ordered AlP0.75As0.25 in P-4m2, No. 115 by AM05 => calculated direct gap Eg,dir 1.436 eV
ordered Mg0.25Zn0.75S in Pm, No. 6, +2.4% uniaxial strain along [010] by DFT-PBEsol => calculated direct gap Eg,dir 2.212 eV [expt.: Mg0.25Zn0.75S (alloy, P63mc): band gap 3.95 eV (film, 300 K, optical transmission)]